First-principles data

formula & symmetry & case & theory & remark & result & experiment \\
\hline
hexagonal BiK4Na2Sb & P-6m2, No. 187 & ε_[1-100] = -2.4%, uniaxial & DFT (r2SCAN) & - & calculated direct band gap 0.541 eV & - \\
triclinic C14H12Cl6Si2 & P-1, No. 2 & (001) biaxial strain, ε = +1% & r2SCAN+D3(BJ) & doubtful & harmonic mean of the directional hole effective masses 5.190 m_e & - \\
wurtzite ZnSe & P63mc & started as wurtzite & hybrid DFT (HSE06) & - & calculated direct band gap 2.475 eV & band gap = 2.87 eV (at 15 K, by transmission spectroscopy, on a single crystal) \\
WC-type NbN & P-6m2 & +3% shear strain between [11-20] and [1-100] & DFT (PBEsol) & - & DOS within ~0.2 eV of E_F 0.115 states/eV per atom; strain energy 5.823 meV atom⁻¹; shear stress τ 5.839 GPa & - \\
β-MnNi & - & - & PET-OMat-S (machine-learned potential) & - & V/N 12.4 Å^3/atom & volume = 13.23 Å³/atom (diffraction) \\
tetragonal intermetallic Ta5VAu2 & P-4m2, No. 115 & - & MACE-MPA-0 (machine-learned potential) & - & modulus of rigidity (Hill average) 70.70 GPa; modulus of elasticity (Hill average) 189.5 GPa; elastic modulus C11 324.1 GPa; elastic modulus C12 126.5 GPa; elastic modulus C13 134.3 GPa; elastic modulus C33 345.1 GPa & - \\
tetragonal intermetallic CoCuSn & I4mm, No. 107 & under 8 GPa & DFT (PBEsol) & - & DOS within ~0.2 eV of E_F 0.578 states/eV per atom; average Fermi velocity 4.093 10⁵ m/s; spin polarization around the Fermi energy -17.96 %; largest local magnetic moment (spin contribution) 0.676 Bohr magnetons & - \\
Hf2ZrMoO8 & P-42m & - & LAK & - & net magnetization 0.17 μB per atom & - \\
orthorhombic Co2GeRuSi2 & Amm2, No. 38 & uniaxial [001] strain of +2%, laterally clamped & hybrid DFT (HSE06) & - & DOS within ~0.2 eV of E_F 0.201 states/eV per atom; spin polarization around the Fermi energy 16.95 %; largest local magnetic moment (spin contribution) 1.264 Bohr magnetons & - \\
orthorhombic scandium indium yttrium nitride (ScIn2YN4) & Pmm2, No. 25 & using the ScGa2YN4 cell parameters & hybrid DFT (HSE06) & - & avg. NN distance r_NN 2.044 angstrom; In-site bond length averaged over the 4 nearest neighbours 2.074 angstrom & - \\
hexagonal intermetallic LaPdAl & P-6m2, No. 187 & - & DFT (PBEsol) & without LO-TO splitting & maximum zone-center phonon frequency (no LO-TO splitting) 285 cm⁻¹ & - \\
monoclinic BIn5P4Sb2 & Pm, No. 6 & - & DFT (PBEsol) & - & ΔE_f -0.04 eV/atom & - \\